Compound; Symmetry; Case; experiment; Method; Remark; Result
TiCu2Al; Fm-3m; at 4 GPa; TiCu2Al (Fm-3m) at ambient pressure: volume = 13.66 Å³/atom (diffraction); EAM (force field); -; volume per atom 13.9 Å³ per atom
rutile germanium oxide; -; -; -; GGA-PBE; -; electron effective mass 0.20 m₀
B2 YRh; Pm-3m; -; formation enthalpy = -152 kJ/mol (298 K, high temperature calorimetry); r²SCAN; -; E_f -0.89 eV per atom
fluorite-type barium difluoride; -; +2.4% uniaxial strain along [001]; -; GGA-PBEsol; -; "strain energy per atom 2.031 meV/atom; stress along the uniaxial loading direction (positive for tension) 1.598 GPa"
sodium zinc arsenide (NaZnAs); #129; -; -; DFT-LDA; -; volume per atom 19.1 Å³ per atom
rock-salt lithium fluoride; -; -; longitudinal speed of sound = 7.149 km/s (NaCl structure, polycrystal, derived from elastic constants and density, VRH average), transverse speed of sound = 4.29 km/s (298 K), Debye temperature = 732 K (measured at about half the Debye temperature); GGA-PBEsol; -; "polycrystalline P-wave velocity 7.374 km/s; transverse sound velocity v_t of the polycrystalline aggregate 4.469 km/s; Debye temperature (elastic) 734.7 K"
trimagnesium diantimonide; #164; at 3 GPa; -; GGA-PBEsol; without LO-TO splitting; maximum zone-center phonon frequency (no LO-TO splitting) 260 cm^-1
indium aluminum nitride (InAlN2); #156; -; Al0.5In0.5N (alloy, wurtzite, P63mc): optical gap = 2.56 eV (film, sputtered on sapphire, degenerate n-type 10^20-10^21 cm-3, Burstein-Moss shifted); GGA-PBE; -; calculated energy band gap 0.89 eV
cubic BAs; F-43m; -; volume = 13.63 Å³/atom (diffraction); GFN1-xTB (tight binding); -; volume per atom 13.1 Å³ per atom
ditungsten nitride; #141; -; -; PET-OMat-S (machine-learned potential); without LO-TO splitting; maximum zone-center phonon frequency (no LO-TO splitting) 510 cm^-1
AlNbRu2; P4/mmm; -; -; r²SCAN; -; "N(E) within ~0.2 eV of E_F 0.268 states/eV per atom; mean Fermi speed 4.791 10⁵ m/s; isotropically averaged Drude plasma energy 3.965 eV; in-plane Drude plasma frequency 4.441 eV; Drude ħω_p (c-axis component) 2.780 eV; directionally averaged resistivity–mean free path product 20.36 10⁻¹⁶ Ω m²"
B1 tantalum monocarbide; -; at 6 GPa; TaC (Fm-3m) at ambient pressure: volume = 11.04 Å³/atom (diffraction); revTPSS; -; volume per atom 10.9 Å³ per atom